Simulation summary

Ta₂WB₆ (space group R3̄m), -1% axial strain in the [112̄0] direction by DFT (r2SCAN) → volume 9 Å³ per atom
Hf₂In₂C (space group R3̄m), +3% (0001) biaxial strain by DFT (r2SCAN) → volume 20 Å³ per atom
monoclinic Ag₂CO₃, -0.75% axial strain in the [100] direction by DFT (r2SCAN) → volume 12 Å³ per atom; vs experimental value: unstrained Ag2CO3 (P21/m): volume = 12.57 Å³/atom (diffraction)
Ge6H16O4P2 (space group P-1) by SevenNet-l3i5+D3(BJ) (machine-learned potential) → volume 12 Å³ per atom
IrPdGe (space group P4/nmm), +1% biaxial strain in the (100) plane by DFT (r2SCAN) → volume 16 Å³ per atom
MgTe (space group P6₃/mmc), external pressure of 4 GPa by DFT-PBEsol → volume 29 Å³ per atom; vs experimental value: MgTe (P63mc) at ambient pressure: volume = 32.42 Å³/atom (diffraction)
InN (space group F4̄3m) by DFT-PBEsol → volume 15 Å³ per atom; vs experimental value: InN (P63mc): volume = 15.39 Å³/atom (diffraction)
Hf₅Se₃S (space group Cm) by optPBE-vdW → volume 21 Å³ per atom
Cs₄CdSc₂Cl₁₂ (space group R3̄m) by hybrid DFT (HSE06) → volume 31 Å³ per atom
ReWCr₁₀ (space group P1̄) by hybrid DFT (HSE06) → volume 12 Å³ per atom
Ru₂CuNiAl₄ (space group P4mm) by mBEEF → volume 13 Å³ per atom
C8H5FN4 (space group P-1), at 3 GPa by HSE06+D3(BJ) → volume 9 Å³ per atom
BaPdAuGa (space group R3m) by DFT-PBEsol → volume 24 Å³ per atom
Ta₆ZnAu (space group P4/mmm) by DFT-PBEsol → volume 17 Å³ per atom
Ti₄O₅ (space group I4/m), -1% (100) biaxial strain by PET-OMat-S (machine-learned potential) → volume 10 Å³ per atom
Zr₂Ni₃Si₄ (space group P3̄m1) by OFR2 → volume 15 Å³ per atom